When cobalt monogermanide (CoGe) [Pnma, orthorhombic] is calculated with PET-OMat-S (machine-learned potential), the mean atomic volume is 13.3 Å3/atom. When Sn$_{8}$Pb$_{2}$Se$_{5}$Te$_{5}$ [Cm, monoclinic] ((001) biaxial strain, ε$_{∥}$ = -2.4%, ε$_{⊥}$ = 0) is calculated with r2SCAN, the average nearest-neighbour interatomic distance is 2.933 Å, the minimum first-shell coordination distance d$_{min}$ of Se is 2.811 Å and the distance from Se to its farthest first-shell neighbor is 3.346 Å. When Ge$_{7}$C [C2/m, monoclinic] is calculated with PET-OMAD-S (machine-learned potential), the formation energy per atom is 0.24 eV atom⁻¹. We ran MS2 on Pb2SnGeF8 [P4mm] and found that its orientationally averaged effective hole mass (harmonic average) is 2.507 m_0. When Ni$_{4}$Pd$_{4}$PtFe$_{3}$ [Pmm2, orthorhombic] (+2.25% shear deformation between [100] and [010]) is calculated with AM05, the magnetic moment is 1.13 μ_B/atom. When BiInNF [P3m1, trigonal] is calculated with r²SCAN+D4, the average DOS within approximately ±0.2 eV of the Fermi level is 0.165 states/eV per atom and the average v$_{F}$ is 11.22 10⁵ m/s. When Cd$_{2}$Mg$_{2}$P$_{2}$BrCl [C2, monoclinic] is calculated with PBE, the formation energy per atom is -0.73 eV atom⁻¹. We ran PBEsol on a 2D sheet of iridium oxide (IrO$_{2}$) (under an in-plane biaxial strain of +2%) (remark: doubtful) and found that its strain energy E$_{s}$ is 14.01 meV/atom. We ran LDA on antiperovskite Na$_{3}$OCl and found that its lattice parameter a is 4.386 Å, its density is 2.370 g/cm^3 and its average nearest-neighbour interatomic distance is 2.375 Å. As measured, it has a = 4.496 Å (antiperovskite). We ran LDA on antimony thiophosphate (SbPS$_{4}$) [P3m1, trigonal] and found that its average DOS within approximately ±0.2 eV of the Fermi level is 0.491 states/eV per atom. When Si$_{3}$P$_{4}$ [P6$_{3}$/m, hexagonal] is calculated with PBE, the mean atomic volume is 21.9 Å3/atom. When Sn$_{2}$CuCo [Pmn2$_{1}$, orthorhombic] is calculated with PET-OMat-S (machine-learned potential), the formation energy per atom is 0.02 eV atom⁻¹. When SiC$_{7}$ [P$\bar{4}$3m, cubic] is calculated with PBE, the mean atomic volume is 6.9 Å3/atom. When ordered Ge$_{1.5}$Si$_{1.5}$N$_{4}$ [Cc, monoclinic] (+1% biaxial strain parallel to (100)) is calculated with HSE06@PBE, the calculated E$_{g}$ is 4.48 eV. When In$_{7}$PAs$_{6}$ [R3, rhombohedral] is calculated with PET-OMat-S (machine-learned potential), the K$_{0}$ is 49 GPa. When Rh$_{3}$Ir$_{3}$HfAs$_{4}$ [Amm2, orthorhombic] (+2% biaxial strain parallel to (100)) is calculated with rev-vdW-DF2, the average DOS within approximately ±0.4 eV of the Fermi level is 0.508 states/eV per atom, the strain energy E$_{s}$ is 5.705 meV/atom and the mean in-plane stress σ$_{∥}$ (positive = tensile) is 2.484 GPa. When cubic potassium cadmium fluoride is calculated with SevenNet-0 (machine-learned potential), the longitudinal sound velocity v$_{l}$ (polycrystalline) is 4.548 km s⁻¹, the polycrystalline shear wave velocity is 2.268 km s⁻¹ and the Debye temperature from elastic constants is 289.5 K. When Co$_{12}$WNbTa$_{2}$ [I4/mmm, tetragonal] (-0.8% biaxial strain parallel to (001)) is calculated with PBEsol, the lattice parameter a is 7.113 Å, the unit-cell edge length c is 7.220 Å, the density is 12.24 g/cm^3, the average nearest-neighbour interatomic distance is 2.499 Å, the minimum first-shell coordination distance d$_{min}$ of Ta is 2.515 Å and the distance from Ta to its farthest first-shell neighbor is 2.554 Å. We ran PET-OMat-S (machine-learned potential) on HfTi2N3 [C2/c] and found that its G$_{Hill}$ is 136.6 GPa, its E$_{Hill}$ is 347.4 GPa, its maximum phonon frequency at Γ (simulation cell) is 635.4 cm-1, its energy relative to the Immm ordering is 2.797 meV/atom, its ν$_{H}$ is 0.272 and its longitudinal sound velocity v$_{l}$ (polycrystalline) is 7.192 km s⁻¹. When MoGeSi [I4mm, tetragonal] (-3% biaxial strain parallel to (001)) is calculated with PBEsol, the lattice parameter a is 3.148 Å, the unit-cell edge length c is 8.135 Å, the density is 8.100 g/cm^3, the average nearest-neighbour interatomic distance is 2.584 Å, the minimum first-shell coordination distance d$_{min}$ of Si is 2.567 Å and the distance from Si to its farthest first-shell neighbor is 2.789 Å. When MnNi [R$\bar{3}$m, rhombohedral] (+1.5% biaxial strain parallel to (0001)) is calculated with MEAM (force field), the strain energy E$_{s}$ is 4.536 meV/atom and the mean in-plane stress σ$_{∥}$ (positive = tensile) is 3.988 GPa. We ran PBE on ZrHfSiGe [Pmmm] and found that its average DOS within approximately ±0.2 eV of the Fermi level is 0.421 states/eV per atom and its average v$_{F}$ is 4.242 10⁵ m/s. When zirconium diselenide (ZrSe$_{2}$) [P$\bar{3}$m1, trigonal] (uniaxial strain ∥ [1$\bar{1}$00]: +2%) is calculated with GFN1-xTB (tight binding) (remark: doubtful: it relaxed to a cell whose proportions differ from the given one's by over 8%), the strain energy E$_{s}$ is 2.136 meV/atom and the axial stress under uniaxial loading (tensile positive) is 1.416 GPa. We ran PBE on breithauptite (nickel antimonide) (initial structure: P63/mmc) and found that its mean atomic volume is 17.5 Å3/atom. Experiment gives NiSb (P63/mmc) a volume of 17.28 Å³/atom (diffraction). We ran PET-OMat-S (machine-learned potential) on NbO2 [I41/amd] (-1.5% biaxial strain in the (001) plane) and found that its mean atomic volume is 12.1 Å3/atom. Measurements on unstrained NbO2 (I41/a) find a volume of 11.72 Å³/atom (diffraction). We ran PBEsol on Pb3Si2C3 [Pm] and found that its density is 7.075 g/cm^3, its average nearest-neighbour interatomic distance is 1.947 Å, its lattice parameter a is 5.709 Å, its unit cell dimension b is 3.747 Å, its unit-cell edge length c is 8.300 Å and its β angle of the conventional unit cell is 109.3 degrees. We ran rev-vdW-DF2 on ZnEu$_{2}$Se$_{3}$ [I4/mmm, tetragonal] and found that its density is 6.453 g/cm^3, its average nearest-neighbour interatomic distance is 2.929 Å, its lattice parameter a is 4.139 Å, its unit-cell edge length c is 18.21 Å and its mean distance d$_{avg}$ of the 6 nearest atoms from the Eu site is 2.956 Å. We ran SCAN on MoTiK$_{2}$O$_{6}$ [P4/mmm, tetragonal] (P = 10 GPa) and found that its average DOS within approximately ±0.2 eV of the Fermi level is 0.090 states/eV per atom. We ran PET-OMat-S (machine-learned potential) on Mg3Mn [Pm-3m] (remark: without LO-TO splitting) and found that its highest-frequency Γ mode without LO–TO splitting is 278 cm-1. We ran WC on NiTiSi$_{2}$ [P4/mmm, tetragonal] and found that its mean atomic volume is 12.5 Å3/atom. When InPtLi$_{2}$ [F$\bar{4}$3m, cubic] is calculated with r2SCAN, the K$_{0}$ is 80 GPa. When Zr$_{2}$AlKO$_{6}$ [Amm2, orthorhombic] (input structure: Amm2 (No. 38)) is calculated with HSE06@PBE, the calculated E$_{g}$ is 4.81 eV.